Calculated properties

Q: What does PET-OMat-S (machine-learned potential) give for Ta3B2 (space group P4/mbm)?
A: The volume is 13 Å³ per atom.

Task: estimate the LDA result for ordered PbSe0.5S0.5 (space group P4/mmm).
Answer: volume 26 Å³ per atom

Q: What does MACE-MPA-0 (machine-learned potential) give for IrNi2CuPtAl5 (space group Cm)?
A: The volume is 14 Å³ per atom.

Q: What does PBE give for ordered CuIn0.5Ga0.5O2 (space group P-3m1)?
A: The volume is 13 Å³ per atom.

Task: estimate the PBE result for ordered MoAs0.5P0.5 (space group Pmc2_1).
Answer: volume 16 Å³ per atom

Q: What does PET-OMAD-S (machine-learned potential) give for ordered InAs0.6Sb0.4 (space group I-4m2)?
A: The volume is 31 Å³ per atom.

Task: estimate the r²SCAN result for ordered Hf0.25Zr0.75NbN2 (space group P-6m2).
Answer: volume 11 Å³ per atom

Q: What does MACE-MPA-0 (machine-learned potential) give for Hf2TiSiO8 (space group Pm)?
A: The volume is 11 Å³ per atom.

Task: estimate the PET-OMat-S (machine-learned potential) result for CoFeB (space group Fmmm).
Answer: volume 9 Å³ per atom

Q: What does PET-OMAD-S (machine-learned potential) give for Pd2CaAs2 (space group I4/mmm)?
A: The volume is 19 Å³ per atom.

Task: estimate the PBEsol result for AlBP2 (space group P-4m2).
Answer: volume 16 Å³ per atom

Q: What does CHGNet 0.3.0 (machine-learned potential) give for wurtzite aluminum antimonide?
A: The volume is 30 Å³ per atom.
In the lab, AlSb (F-43m) shows a volume of 28.86 Å³/atom (diffraction).